Calculated properties

BaCu2SnS4 (P3121), (0001) surface; DFT (r2SCAN); valence band maximum below the vacuum level: 3.45 eV
HgGa4Sb4Te (Imm2); r²SCAN+rVV10; ΔE_f: -0.19 eV/atom
orthorhombic distrontium silicide, temperature: 300; DFT (r2SCAN); c-axis κ_lat at room temperature from first-principles Boltzmann transport (r²SCAN): 1.51 W/m-K
Nb3In (Pm-3n), (211) surface; DFT (r2SCAN) (remark: on (211), next to Nb); r2SCAN E_act for CH₄_ads dissociation: 0.46 eV; r2SCAN activation energy for CH₄ dissociation from the gas phase: 0.155 eV; dissociative chemisorption energy of CH₄ with fragments on neighbouring sites at the r²SCAN level: -0.98 eV; transition-state (TS) energy for CH₄ splitting at the r2SCAN level: 0.15 eV
AgCdInSe3 (Cm), (010) surface; DFT (r2SCAN); r2SCAN energy change on adsorption of H₂ without dissociation: -0.06 eV
Ti₈Ga₄CN₃ (P3̄m1, No. 164); DFT (r2SCAN); magnetic moment per atom: 0.00 μ_B/atom
YCrO₄F (P2₁/c, No. 14), neutral Cr-site vacancy, Cr-rich limit; DFT (r2SCAN); formation energy E_f: 10.32 eV
Sc6MoO12 (R-3), pH: 7; a Pourbaix diagram (r²SCAN, with tabulated energies of ions and oxides); Gibbs free energy relative to the stable Pourbaix phases at 1.23 V and pH 7: 0.01 eV/atom; dissolved plus gaseous atom fraction on an O- and H-free basis (pH = 7, E = 1.23 V): 14 %; volume of oxygen-bearing solid decomposition products relative to the original volume at 1.23 V and pH 7: 0.8
sulvanite Cu₃VS₄ (P4̄3m, No. 215); hybrid DFT (HSE06); theoretical energy gap: 2.04 eV [observed: band gap 1.55 eV (powder, optical spectroscopy)]
Cr15Ta16MoO88 (R3m); r²SCAN+rVV10; magnetic moment per atom: 0.00 μ_B/atom
Ti3GaC (Cmcm), (021) surface; DFT-PBEsol; surface energy: 2.43 J/m2
lithium indium oxide (LiIn₅O₈) (F4̄3m, No. 216); r²SCAN+rVV10; ΔE_f: -1.87 eV/atom
barium oxide (Ba₂O) (P4/nmm, No. 129), (101) face; DFT (r2SCAN); surface energy: 0.29 J/m2
KGaTe2 (I-42d); r²SCAN+rVV10; magnetic moment per atom: 0.00 μ_B/atom
BaHf(BO₃)₂ (R3̄c, No. 167); G0W0@r²SCAN, before the exciton; theoretical G0W0 band gap without excitonic effects: 7.75 eV
yttrium nickel silicide (YNiSi) (Pnma, No. 62), (101) face; DFT (r2SCAN) (remark: on (101), with the saddle 0.39 eV below the gas); r2SCAN activation energy for NH₃ dissociation from the gas phase: 0.00 eV